SnSi₃O₈ [P3m1] / PBEsol / formation energy: -2.4 eV atom⁻¹
Ti2Co [I4/mmm], (101) surface, 11.3 Å film / r²SCAN (remark: doubtful) / vacuum work function: 3.1 eV
Sb₂Se₃(010) surface [P2₁/m], 6.0 Å thick film / HSE06 / valence band maximum below the vacuum level: 6.2 eV; vs expt.: Sb2Se3 (orthorhombic, Pbnm setting, Pnma): ionisation energy = 5.13 eV ((100) face, XPS valence band edge and secondary electron cut-off)
LaCrS₃ [Pnma] / HSE06 / largest atomic spin magnetic moment: 2.971 Bohr magnetons
Hf₃Zr₂S₉Te, Bi replacing S (site 3 of 9) in a sheet, site fraction 1/18 / PBEsol (remark: doubtful) / vacuum work function: 5.2 eV
SnGeSeTe [Pm] / PBEsol / a-axis length: 4.193 angstrom / lattice parameter b: 4.193 angstrom / lattice parameter c: 6.150 angstrom
Y₂Sc₂GaN₅ [R3m], Mn replacing Sc (site 2 of 2), site fraction 1/6 / HSE06 (remark: doubtful: it includes the strain energy of another functional's geometry) / energy of substitution: 4.2 eV
ZrNi2Si2 [P4/nmm], Hf substituting for Zr, 1 in 8 / PBEsol / energy of substitution: 0.3 eV
Fe₂Co₃(0001) surface [R3̄m], 10.1 Å thick film / PBEsol (remark: not the ground state) / electronic density of states near the Fermi level (within about 0.2 eV): 1.376 states/eV per atom / spin polarization near EF: -57.89 % / largest atomic spin magnetic moment: 2.313 Bohr magnetons
Sc₄Ru₃Co [Fmmm] / SOGGA / electronic density of states near the Fermi level (within about 0.4 eV): 0.941 states/eV per atom
VRh2 [Pnma], (001) surface, 15.3 Å film / HSE06 / calculated band gap: 0.0 eV
Cs2Sb [Pnma], (100) surface, 16.0 Å film / PBEsol / valence band maximum below the vacuum level: 1.5 eV
CoS₂O₆F₂ [P3̄], 2D sheet, 2L / PBEsol+DMFT / largest paramagnetic-state d-shell local moment at long times: 2.876 Bohr magnetons / largest instantaneous d-shell magnetic moment: 2.898 Bohr magnetons
scrutinyite-type SnO₂ / HSE06 / calculated widest DOS gap near the Fermi level EF: 3.218 eV / calculated HOMO-LUMO gap: 3.218 eV; vs expt.: SnO2 (Pbcn): band gap = 3.74 eV (film, optical transmission)
Pu₄Se₃S [Pm3̄m] / PBEsol / volumetric mass density: 11.08 g/cm^3 / mean nearest-neighbor separation: 2.857 angstrom / a-axis length: 5.714 angstrom / avg. distance from Se to its 6 NNs: 2.857 angstrom / avg. distance from S to its 6 NNs: 2.857 angstrom
Hf₂WIrO₈ [Cmm2] / optPBE-vdW / electronic density of states near the Fermi level (within about 0.4 eV): 0.198 states/eV per atom
RuIr(101̄0) surface [P3̄m1], 4.7 Å thick film / optB88-vdW (remark: doubtful: it includes the strain energy of another functional's geometry) / surface energy per unit area: 2.9 J/m2
stannite Ag₂CdGeSe₄, Hg replacing Ag, site fraction 1/8 / rev-vdW-DF2 (remark: doubtful: it includes the strain energy of another functional's geometry) / energy of substitution: 0.3 eV
LaHfRh2 [P4/mmm], (110) surface, 9.2 Å film / r2SCAN+SOC / surface energy per unit area: 1.1 J/m2
BaZn₂Si₂ [I4/mmm] / PET-OMAD-S (machine-learned potential) / average volume per atom: 20 Å^3/atom
Pd₂Ge₂S₄TeSe [Cm] / LDA / hole effective mass (harmonic mean over directions): 0.995 m_0
Ba₃Ta₂TiO₉ [P3̄m1] / r2SCAN+D3(BJ) / electronic density of states near the Fermi level (within about 0.4 eV): 0.248 states/eV per atom
K₂MgGeS₄(100) surface [C2], 7.1 Å thick film / HSE06 / calculated minimum direct band gap: 3.918 eV
BaMgPt₂In [I4̄m2], Ni replacing Pt, dopant: Ni, 25% / PBEsol / electronic density of states near the Fermi level (within about 0.4 eV): 0.519 states/eV per atom
Sr₂CaI₆, neutral Sr monovacancy in a sheet, 45-atom simulation cell / r2SCAN+D3(BJ)-ATM / total spin moment per cell: 2 Bohr magnetons / largest atomic spin magnetic moment: 0.432 Bohr magnetons
TiPd5Sb [P4/mmm], Cd substituting for Sb, 1 in 4 / HSE06 / electronic density of states near the Fermi level (within about 0.4 eV): 0.297 states/eV per atom
Ag₈SbAsP [C2] / r2SCAN+SOC / electronic density of states near the Fermi level (within about 0.4 eV): 0.219 states/eV per atom
RbLiCl2 [Cmcm], (100) surface, 6.1 Å film / PBEsol / surface energy per unit area: 0.3 J/m2
BaZrN2, (100) film, about 10 Å thick, with Pb for the outermost Ba / vdW-DF3-opt1 / EA: 2.9 eV
Nb₃Mo₃AgAl [R3], Re replacing Mo, dopant: Re, 16.7% / PBEsol / electronic density of states near the Fermi level (within about 0.4 eV): 0.962 states/eV per atom
Ti₃FeRu₅Si₃ [Imm2] / HISS+SOC / average volume per atom: 13 Å^3/atom
La₃Al₄Si₆ [P3̄m1], neutral La monovacancy (12-fold site), 52-atom cell, chemical potentials of the pure elements / rev-vdW-DF2 (remark: doubtful: it includes the strain energy of another functional's geometry) / formation enthalpy: 3.8 eV